DFT results

SnTi3Se8, 2D sheet, biaxial strain ε∥ = +1% | HSEsol (remark: doubtful: the run may have ended in a false, metastable or unconverged electronic or spin state) | calculated energy gap: 0.20 eV
ordered Ga0.5Al0.5N (space group Pmn2_1), biaxially strained by +0.8% in the (001) plane | DFT (PBE) | calculated energy gap: 2.70 eV
Cd2AgCCl (space group Pmm2), atomic ordering with Pmm2 symmetry | HSE06@PBE | calculated energy gap: 1.52 eV
Li4YTaO6 (space group C2), +2.4% uniaxial strain along [100], other dimensions held | PBE0@PBE | calculated energy gap: 6.59 eV
PbFe4Si3 (space group R3) | DFT (PBE) | calculated energy gap: 0.00 eV
AuCu3-type Ga3Sc | PBE+SOC | calculated energy gap: 0.00 eV; vs lab value: band gap = 0 eV (a metal, no gap)
In2BP2As (space group Imm2) | PBE0@PBE | calculated energy gap: 1.59 eV
TaBiPb2O6 (space group Amm2) | HSE06 hybrid DFT | calculated energy gap: 2.54 eV
BaPTe3 (space group P2_1/c) | HSE06@PBE | calculated energy gap: 1.61 eV
PtSe2, 2D sheet | r2SCAN meta-GGA | calculated energy gap: 1.58 eV
AuKSeO6 (space group P312), pressurized to 4 GPa | HSE06@PBE | calculated energy gap: 3.06 eV
ordered PbTe0.5S0.5 (space group P4/mmm) | DFT-LDA | calculated energy gap: 0.00 eV
In2ZnS4, 2D sheet, biaxial strain ε∥ = +1.2% | DFT (PBE) | calculated energy gap: 0.00 eV
In2GeSiO7 (space group Cm) | optB88-vdW | calculated energy gap: 2.58 eV
ordered Si0.25Ge1.75Mo (space group Pm), biaxially strained by +1% in the (001) plane | r2SCAN meta-GGA | calculated energy gap: 0.00 eV
In3AlP4 (space group P-4m2), on the lattice of Ga3AlP4 | GW (G0W0 from PBEsol) | calculated energy gap: 1.90 eV; vs lab value: In3AlP4 (alloy, P63mc): band gap = 2.05 eV (nanostructure, 300 K, cathodoluminescence)
SnGeSi2O8 (space group P1) | HSE06@PBE | calculated energy gap: 4.82 eV
LaB2O4Cl (space group P-1), pressurized to 4 GPa | HSE06@PBE | calculated energy gap: 7.68 eV
NbLuTe2 (space group P-3m1) | LAK | calculated energy gap: 0.00 eV
Sc2InGaSe6 (space group R3), +3% biaxial strain in the (0001) plane, other dimensions held | r2SCAN meta-GGA | calculated energy gap: 1.09 eV
ZnSiS3 (space group Cc) | PBE0@PBE | calculated energy gap: 4.29 eV
Ge5C3 (space group Amm2) | DFT (PBE) | calculated energy gap: 0.00 eV
Ag3Sb (space group Pmm2), +3% shear strain between [001] and [010] | r2SCAN meta-GGA | calculated energy gap: 0.00 eV; vs lab value: unstrained Ag3Sb (phase not stated): band gap = 0 eV (metallic, no gap)
ordered Si0.5Ge0.5 (space group Amm2), ε_biax = +2.4% in the (100) plane, all other strains zero | PBE0 | calculated energy gap: 1.35 eV; vs lab value: Si0.5Ge0.5 (alloy, amorphous): optical gap = 1.45 eV (film, hydrogenated a-Si,Ge:H, about 50 at.% Ge, glow discharge, Tauc plot)